Calculations on CsSbTeO6 (Imma) with HSE06 hybrid DFT yield a theoretical least direct gap of 3.00 eV. Calculations on SrMgCl4 (P2/c) with HSE06 hybrid DFT yield a theoretical least direct gap of 6.54 eV. With HSE06 hybrid DFT, we obtain for Cu2ZnGeTeS3 (Cm) a theoretical least direct gap of 1.13 eV. Calculations on barium tritelluride (P-42_1m) with HSE06 hybrid DFT yield a theoretical least direct gap of 1.59 eV and a theoretical band gap with spin-orbit coupling of 1.40 eV. Experimentally, Cu2SiS3 (Cc) has a band gap of 2.56 eV (powder). With HSE06 hybrid DFT, we obtain for Cu2SiS3 (Cmc2_1) a theoretical least direct gap of 2.65 eV. Experiment gives BaCuScS3 (Cmcm) a band gap of 2.06 eV (powder, diffuse reflection spectroscopy). Calculations on BaCuScS3 (Cmcm) with HSE06 hybrid DFT yield a theoretical least direct gap of 2.04 eV, a density of 4.43 g/cm³ and an energy above competing phases of -58 meV/atom. Calculations on Cd4Al6O12S (I-43m) with HSE06 hybrid DFT yield a theoretical least direct gap of 4.41 eV and a theoretical band gap with spin-orbit coupling of 4.35 eV. As measured, Ag2CdGeS4 (Pmn21) has a density of 4.8334 g/cm³ (orthorhombic, Pmn2_1, X-ray density). As measured, Ag2CdGeS4 (orthorhombic, Pna2_1, Pna21) has a band gap of 2.32 eV. Calculations on wurtz-stannite Ag2CdGeS4 with HSE06 hybrid DFT yield a theoretical least direct gap of 1.77 eV, a density of 4.72 g/cm³ and an energy above competing phases of -12 meV/atom. With HSE06 hybrid DFT, we obtain for Mg2Cd3SeS4 (I-4m2) a theoretical least direct gap of 2.68 eV, a density of 3.93 g/cm³ and an energy above competing phases of 40 meV/atom. With HSE06 hybrid DFT, we obtain for Sr2Zn3O5 (Immm) a theoretical least direct gap of 2.63 eV, a theoretical band gap with spin-orbit coupling of 2.00 eV, a density of 5.78 g/cm³ and an energy above competing phases of 95 meV/atom. Calculations on SiNCl (Pca21) with HSE06 hybrid DFT yield a theoretical least direct gap of 6.94 eV, a density of 2.22 g/cm³ and an energy above competing phases of -12 meV/atom. When MgZn3Te4 (alloy, F-43m) is measured, the band gap is 2.4 eV (UV-vis-NIR transmittance). Calculations on MgZn3Te4 (I-42m) with HSE06 hybrid DFT yield a theoretical least direct gap of 2.46 eV and a theoretical band gap with spin-orbit coupling of 2.16 eV. With HSE06 hybrid DFT, we obtain for T2-MgAl2C2 (P-3m1) a theoretical least direct gap of 3.84 eV, a density of 3.00 g/cm³ and an energy above competing phases of -13 meV/atom. With HSE06 hybrid DFT, we obtain for Y2ZrO5 (Pnma) a theoretical least direct gap of 4.70 eV and a theoretical band gap with spin-orbit coupling of 4.69 eV. Calculations on Mg5SeS4 (R-3m) with HSE06 hybrid DFT yield a theoretical least direct gap of 3.90 eV, a density of 3.02 g/cm³ and an energy above competing phases of 12 meV/atom. With HSE06 hybrid DFT, we obtain for AgAlGeTe4 (I-4) a theoretical least direct gap of 1.76 eV.